Calculated properties

DFT (r2SCAN) gives CuMn(OH)<sub>2</sub>F<sub>2</sub> (space group Cc) a volume of 9.3 Å³/atom.

DFT (r2SCAN) predicts that rubidium tribromide (space group Pnma) has a volume of 36.1 Å³/atom.

DFT (r2SCAN) gives Li<sub>4</sub>MnOCl<sub>4</sub> (space group Cm) a volume of 15.8 Å³/atom.

r²SCAN+rVV10 gives Fe2OBr4 (space group C2/m) a volume of 28.5 Å³/atom.

r²SCAN+U gives manganese ferrite (space group Ima2) a volume of 11.1 Å³/atom. Experimentally, MnFe2O4 (Fd-3m) has a volume of 10.96 Å³/atom (diffraction).

r²SCAN+rVV10 predicts that LiAuI<sub>2</sub> (lithium gold iodide) (space group P3<sub>2</sub>21) has a volume of 32.1 Å³/atom.

DFT (r2SCAN) gives Ca2HgPb (space group Fm-3m) a volume of 28.5 Å³/atom.

hybrid DFT (HSE06) predicts that thorium oxyfluoride (space group P6<sub>3</sub>/mmc) has a volume of 12.9 Å³/atom.

r²SCAN+U gives Fe8Si3O16 (space group Cm) a volume of 10.3 Å³/atom.

hybrid DFT (HSE06) gives Rb3PdH3 (space group P4/mbm) a volume of 24.7 Å³/atom.

r²SCAN+rVV10 predicts that Cs<sub>2</sub>TiS<sub>3</sub> (cesium titanium sulfide) (space group Cmcm) has a volume of 30.6 Å³/atom.

DFT (r2SCAN) gives In4GaP5 (space group C2) a volume of 24.6 Å³/atom.